First-principles data

Crystal  Space group  Case  Method  Remark  Result  experiment
YbYHf2Si8C3N11  No. 1  -  DFT (r2SCAN)  -  net magnetization 0.00 μB per atom  -
HfAs2Se2  No. 166  -  hybrid DFT (HSE06)  without spin-orbit coupling  calculated bandgap 0.08 eV  -
TeSe2  No. 2  -  DFT (r2SCAN)  -  mass density 5.22 g/cm3; decomposition energy (negative if stable) 23 meV/atom; cohesive energy E_c 2.43 eV/atom  -
BiInO2  Cmcm  -  Meep, on r²SCAN+rVV10  -  wire-grid polarizer extinction ratio at 193 nm 14.1 dB; transmission of the wire grid at 193 nm 28 %  -
RbNbO3  No. 99  -  r²SCAN, of the electrons alone, at long wavelengths  -  linear birefringence 0.307; refractive index 1.973  -
KCaH3  No. 62  wavelength: 193, thickness: 2000, diameter: 80, bias: 5, gap: HSE06, bands: semilocal  a photodiode's simulation (drift-diffusion, with HSE06's gap and AMSET on r²SCAN's bands)  -  photodiode cut-off frequency 2.72 GHz; QE (λ = 193 nm) 100 %; product of 3 dB bandwidth and QE 2.72 GHz; saturation photocurrent density 229.6 A/cm²  -
GeOS  I212121  -  r²SCAN with the gap of HSE06, with independent particles  -  Im(ñ) of the film at 193 nm 1.02; film n at 193 nm 2.22  -
RbBiO3  No. 221  compare: structure  PBEsol against the same structure relaxed again  -  PBEsol energy above the lower-energy polymorph reported for this attempt 98 meV/atom  -
ScTe2  No. 71  -  DFT (r2SCAN)  -  cell volume per atom 27.6 Å³ per atom  -
NbO2 (1 1 -1) surface  No. 14  -  r²SCAN+rVV10  -  work function 3.64 eV  -
La2Te3  No. 62  -  r²SCAN+rVV10  -  mass density 6.42 g/cm3; decomposition energy (negative if stable) -72 meV/atom; cohesive energy E_c 5.08 eV/atom  La2Te3 (I-43d): cohesive energy 4.76 eV per atom (heats of formation); La2Te3 (Th3P4-defect structure, I-43d): density 6.6 g/cm³
Li3Ti3Ta2Co5Ge5  No. 160  -  DFT (r2SCAN)  -  E_form -0.49 eV/atom  -
Ni6PtO8  No. 225  temperature: 300  r²SCAN+U  -  4-phonon to total scattering rate ratio τ_4ph⁻¹/τ_tot⁻¹ for heat-carrying modes (phonon BTE, r2SCAN+U, 300 K) 6.4 %; mean free path at which the normalized cumulative κ_ph reaches 0.5 at 300 K in r²SCAN+U BTE calculations 149.5 nm  -
Y4MgAg3  No. 229  -  r²SCAN+rVV10, from the Fermi surface  -  ⟨ħω_p⟩ 3.14 eV  -
AgNiCoO4  No. 10  temperature: 300  Boltzmann equation in the hybrid HSE06  -  average lattice thermal conductivity at 300 K from the Boltzmann transport equation (HSE06) 53.96 W/(m K); lowest principal lattice thermal conductivity κ_lat at T = 300 K with the HSE06 hybrid functional 20.84 W/(m K); HSE06 anisotropy ratio (max/min) of the lattice thermal conductivity at 300 K 3.6; mean relative phonon linewidth at 300 K (HSE06) 1.4 %; proportion of lattice thermal conductivity due to interband phonon tunnelling at 300 K (Boltzmann transport, HSE06) 0.00 %  -
NaTaO2  No. 194  -  DFT (r2SCAN)  -  cell volume per atom 10.8 Å³ per atom  -
Ni5O6  No. 12  -  r²SCAN+U  -  mass density 6.10 g/cm3; decomposition energy (negative if stable) 67 meV/atom; total density of states (TDOS) at E_F 0.07 per eV per atom  -
Ba2MgC6O6N6  No. 148  -  hybrid DFT (HSE06)  -  cell volume per atom 11.5 Å³ per atom  volume 11.37 Å³/atom (153 K, diffraction)
CsMo3S3 (21-30) surface  No. 176  -  r²SCAN+rVV10  -  surface energy 0.38 J/m²  -
Sc4NbV3Ir8Sb8  No. 5  -  DFT (r2SCAN)  -  E_form -0.84 eV/atom  -
2H-CuScO2  -  -  r²SCAN+U  -  E_form -2.68 eV/atom  -
K6ZnGa4Ge17Si12  F-43m  -  hybrid DFT (HSE06)  -  calculated smallest valence-to-conduction band separation at the same k-point 1.03 eV  -
Cu3O4  P21/c  -  r²SCAN+U  -  mass density 6.01 g/cm3; decomposition energy (negative if stable) 79 meV/atom  -
In3GeO6  No. 148  -  DFT (r2SCAN)  -  resistivity ρ at 300 K 22.2 μΩ·cm  -